Computed values

calcium fluosilicate (CaSiF6) (#148)
functional: DFT (r2SCAN)
V/N: 13.5 Å3/atom

ScMgFe2Ir4 (#123)
functional: DFT (r2SCAN)
V/N: 14.5 Å3/atom

CuP15 (#2)
functional: DFT (r2SCAN)
V/N: 21.4 Å3/atom

Ga2AlTaSb2O12 (#13)
functional: DFT (r2SCAN)
V/N: 10.4 Å3/atom

Co4Ni4IrCu3 (P-3m1)
functional: DFT (r2SCAN)
V/N: 11.2 Å3/atom

FeIn2 (P4/mmm)
functional: DFT (r2SCAN)
V/N: 20.8 Å3/atom

ZnGa2GeAsP3 (Cm)
functional: DFT (r2SCAN)
V/N: 20.7 Å3/atom

Gd3YO6 (R-3)
functional: DFT (r2SCAN)
V/N: 15.6 Å3/atom

Cs3ZrNbAs4 (#19)
functional: DFT (r2SCAN)
V/N: 39.8 Å3/atom

TiZn2Al (#123)
functional: DFT (r2SCAN)
V/N: 14.8 Å3/atom

Ca4HfO6 (#167)
functional: DFT (r2SCAN)
V/N: 13.6 Å3/atom

ZnSc2Se4 (P63mc)
functional: r2SCAN+rVV10
V/N: 23.5 Å3/atom

Y2MoO6 (C2/c)
functional: r2SCAN+U
V/N: 12.7 Å3/atom
expt.: volume 12.70 Å³/atom (diffraction)

CdInAlO4 (#91)
functional: DFT (r2SCAN)
V/N: 12.0 Å3/atom

TlInCl2 (#198)
functional: r2SCAN+rVV10
V/N: 28.9 Å3/atom

TiGe (#225)
functional: DFT (r2SCAN)
V/N: 17.3 Å3/atom